Computed values

formula & space group & system & expt. & theory & remark & result \\
\hline
SnSiO4 & No. 46 & - & - & DFT-PBE & - & volume 24.0 Å³ per atom \\
Zr3Si3N8 & R3 & +2.4% biaxial strain in the (0001) plane, other dimensions held & - & DFT-PBEsol & - & mean distance to the nearest neighbour 1.820 Å; shortest distance from Si to its first shell of neighbours 1.725 Å; longest distance from Si to its first shell of neighbours 1.854 Å \\
ZrNb3Si4 & No. 6 & pressure: 2 GPa & - & DFT (LDA) & - & lattice constant a 5.038 Å; lattice constant b 3.698 Å; lattice constant c 6.521 Å; density 6.593 g/cm³; mean distance to the nearest neighbour 2.494 Å; mean distance from the Nb site to its 7 nearest neighbours 2.634 Å \\
In2Ga3P5 & No. 160 & -2.25% isotropic strain within the (0001) plane & - & DFT-PBEsol & - & hole mass (harmonic mean over directions) 0.205 m_e; energy relative to the unstrained cell 11.87 meV/atom; mean in-plane stress, positive in tension -3.901 GPa \\
Sr2FeSb2O6 & No. 139 & - & - & PBE+U & - & formation energy -2.02 eV per atom \\
α-Ga2O3 & R-3c & - & Ga2O3 (C2/m): volume = 10.44 Å³/atom (273 K, diffraction) & DFT (LDA) & - & volume 9.6 Å³ per atom \\
Sn3C2Ge & No. 119 & - & - & DFT-PBE & doubtful & density of states within about 0.2 eV of the Fermi level 0.097 states/eV per atom \\
YScGaN3 & No. 156 & -1% uniaxial deformation along [11-20] & - & DFT-PBEsol & - & hole mass (harmonic mean over directions) 0.641 m_e; energy relative to the unstrained cell 0.729 meV/atom; uniaxial stress, positive in tension -2.050 GPa \\